Ce3Te4 in #220 by HISS → magnetic moment 0.57 μB/atom
CaGeTe2 in #123 by vdW-DF-cx (remark: without LO-TO splitting) → highest zone-center phonon 209 cm-1
NiAuSn8 in #21 by PBEsol → elastic Debye temperature 203.1 K
LaCr2AlO6 in #146 by r²SCAN (remark: not the ground state; doubtful) → electron effective mass 1.57 m_e
Zr5TaGe4 in #83, +1% biaxial strain in the (001) plane by PET-OMAD-S (machine-learned potential) → energy relative to the unstrained cell 2.470 meV/atom, mean in-plane stress, positive in tension 2.146 GPa
Ti3S4Te2 in #164 by r2SCAN+rVV10 → formation energy -1.34 eV/atom
Mn2Fe3Ge in #194 by LDA → magnetic moment 1.87 μB/atom
Cd5Zn3Se6Te2 in R3m by PBEsol → formation energy -0.51 eV/atom
RuZn in #221 by PBEsol → spin polarisation near the Fermi level -10.95 %
SrNi2O6 in P-31m, on the lattice of SrPt2O6 by r²SCAN → density of states within about 0.2 eV of the Fermi level 0.949 states/eV per atom, spin polarisation near the Fermi level -99.99 %, elastic constant C11 49.46 GPa, elastic constant C12 64.42 GPa, elastic constant C13 34.85 GPa, elastic constant C33 55.52 GPa
NaBiTi2O6 (BNT) in #99 by HSE06 → density 5.467 g/cm³, mean distance to the nearest neighbour 1.933 Å, lattice constant a 5.318 Å, shortest distance from Bi to another atom 2.243 Å [experiment: Na0.5Bi0.5TiO3 (alloy, rhombohedral perovskite, R3c): density 6.01 g/cm³ (ceramic, X-ray density, powder XRD Rietveld)]
tetragonal silver gallium disulfide by GLLB-SC → hole mass (harmonic mean over directions) 0.548 m_e
Zr2MnIn in #123 by HSE06 → calculated band gap 0.00 eV
CoPd5 in #187 by LDA (remark: doubtful) → magnetocrystalline anisotropy (positive for an easy axis) 0.035 meV/atom, magnetocrystalline anisotropy per volume (positive for an easy axis) 0.400 MJ/m³
Bi2YInO6 in #7, +2.4% biaxial strain in the (001) plane, other dimensions held by PBEsol (remark: doubtful) → hole mass (harmonic mean over directions) 2.048 m_e
C7H4BrNS in #4, at 1.5 GPa by G0W0+BSE → binding energy of the lowest direct exciton 0.678 eV, energy of the lowest bright exciton 3.459 eV, refractive index at 589 nm with excitons 2.012
Mn5SeTe4 in I-4m2, spins ferromagnetic by r²SCAN → largest spin moment on one atom 4.636 μB
Hf3In2 in #166, at 1 GPa by r²SCAN → calculated band gap 0.00 eV
monoclinic benzene (C6H6), -3% biaxial strain in the (001) plane by PBEsol+D3(BJ) (remark: doubtful) → hole mass (harmonic mean over directions) 2.380 m_e
C13H9BrN2O2S in #14 by HSE06+D3 → volume 11.2 Å³/atom [experiment: volume 11.37 Å³/atom (294 K, diffraction)]
V2OH2F2 in #15 by HSE06 → shortest distance from O to its first shell of neighbours 1.757 Å, longest distance from O to its first shell of neighbours 1.757 Å
RuIr in #164, -3% biaxial strain in the (0001) plane, other dimensions held by PBEsol → mean Fermi velocity 5.560 10⁵ m/s, energy relative to the unstrained cell 75.50 meV/atom, mean in-plane stress, positive in tension -31.77 GPa
Ga5N3As2 in C2 by PBEsol → formation energy -0.27 eV/atom
Sn2GePb in #122, +1.5% uniaxial strain along [001], other dimensions held by r²SCAN → density of states within about 0.2 eV of the Fermi level 0.085 states/eV per atom, energy relative to the unstrained cell 1.269 meV/atom, uniaxial stress, positive in tension 0.938 GPa